First-principles data

Calculations on V3OBr6 (C2/m) with r2SCAN+rVV10 yield an energy of formation of -1.5 eV per atom. With r2SCAN meta-GGA, we obtain for RbBaTeCl (R3m) an energy of formation of -2.1 eV per atom. Calculations on Li$_3$P$_2$ (Immm) with r2SCAN meta-GGA yield a density of 1.81 g/cm³, a cohesive energy of 2.94 eV/atom and a states at Fermi level of 0.213 per eV per atom. With DFT (PBEsol), we obtain for Pd$_3$Pt$_2$ZnSe (Pmm2) (wavelength: 633, thickness: 10) a yellowness b* of 4, a chroma C* of 5, a share of sunlight that a flat surface absorbs of 33 %, a transmittance of daylight through a film 10 nm thick of 21 %, a width of the hyperbolic range of photon energy of 0.00 eV and a contrast of the reflectance between polarisations at 633 nm of 3 points. With r2SCAN+rVV10, we obtain for Zr$_7$Sb (P-6m2) an energy of formation of -0.2 eV per atom. With r2SCAN+rVV10, we obtain for SiPCl (R3m) a mean electron mass of 0.33 electron masses. Calculations on LuSbO$_4$ (I4$_1$/a) with r2SCAN meta-GGA yield a mean electron mass of 0.39 electron masses. Calculations on LiInS$_2$ (Cmmm) with G0W0 with spin-orbit coupling yield a calculated band gap of 3.6 eV. Experimentally, LiInS2 (Pna21) has a band gap of 3.56 eV (298 K). With r2SCAN+rVV10, we obtain for AgHgScI$_6$ (P312) a hole mass in the heaviest direction of 0.75 mₑ, a holes' distance to the next band at their edge of 0.51 eV, an electrons' least distance to the next band, among the states near their edge of 1.29 eV, a holes' least distance to the next band, among the states near their edge of 0.36 eV, a greatest mass of either carrier in any direction of 0.75 mₑ and a greater of the two carriers' density-of-states masses of 0.97 mₑ. Calculations on KAgBi2S4 (C2/m) with r2SCAN meta-GGA yield an energy of formation of -0.6 eV per atom. With r2SCAN meta-GGA, we obtain for perovskite LaNiO$_3$ (R-3c) a density of 7.24 g/cm³, an energy above competing phases of -74 meV/atom, a cohesive energy of 5.91 eV/atom and a states at Fermi level of 0.12 per eV per atom. Experimentally, it has a density of 7.212 g/cm³ (perovskite, from unit-cell volume). With DFT (PBEsol), we obtain for BaTi$_4$S$_8$ (R-3m) an energy of formation of -1.6 eV per atom. Calculations on YSn (P6$_3$/mmc) with a learned potential, at 300 K with vibrations, on a structure that the potential relaxed and DFT didn't yield a volume at 300 K with vibrations by a learned potential of 29.73 Å³ per atom. With a learned potential, Reuss's bound at 300 K, on a structure that the potential relaxed and DFT didn't, we obtain for LuYCo$_4$ (F-43m) a Reuss bulk modulus at 300 K by a learned potential of 109.9 GPa. With r2SCAN meta-GGA, we obtain for Tm3ScTe6 (C2/m) an energy of formation of -1.6 eV per atom. With r2SCAN meta-GGA, we obtain for Li2AuIn (F-43m) a least plasma energy over polarisations of 7.57 eV, a share of sunlight that a flat surface absorbs of 17 %, a plasmonic quality −ε1/ε2 at 633 nm of 4.45, a reflectance at 633 nm of 90 %, a transmittance of daylight through a film 10 nm thick of 61 % and a contrast of the reflectance between polarisations at 633 nm of 0 points. With HSE06 hybrid DFT, we obtain for K$_2$ZrAs$_2$O$_6$ (R-3m) a static permittivity of 17. Calculations on Na$_4$Sb(PO$_4$)$_3$ (R32) with r2SCAN+rVV10 yield an energy of formation of -2.2 eV per atom. Calculations on KLi$_2$SbS$_4$ (I-42m) with r2SCAN meta-GGA yield a net moment of 0.0 μB per atom. Calculations on orthorhombic HCN with r2SCAN, of the electrons alone, at long wavelengths yield a refractive index of 1.433 and a birefringence of 0.240. Experiment gives HCN (Imm2) a refractive index of 1.428 (film, at 670 nm, 120 K, two-angle laser interferometry). With r2SCAN meta-GGA, we obtain for SrPdTl2 (Cmcm) a spin polarisation of the current, negative for the minority spin of 0.0 %. Calculations on HoHf3TaC5 (R3m) with r2SCAN meta-GGA (remark: 4f moments left out) yield a net moment of 0.0 μB per atom. With r2SCAN meta-GGA, we obtain for PbSn(BO$_3$)$_2$ (R-3) a net moment of 0.0 μB per atom. With a learned potential, harmonic, on a structure that the potential relaxed and DFT didn't, we obtain for Ta$_3$Co$_3$Sb$_4$ (I-43d) (element: Sb) a lowest optical phonon at Γ (negative if imaginary) by a learned potential of 65 cm⁻¹, a highest phonon at Γ without the LO shift by a learned potential of 333 cm⁻¹, a lowest phonon among the waves that double the cell (negative if imaginary) by a learned potential of 47 cm⁻¹, a most imaginary phonon (negative, or 0 if there is none) by a learned potential of 0 cm⁻¹, a top of the phonon spectrum by a learned potential of 335 cm⁻¹ and a mean phonon frequency by a learned potential of 162 cm⁻¹.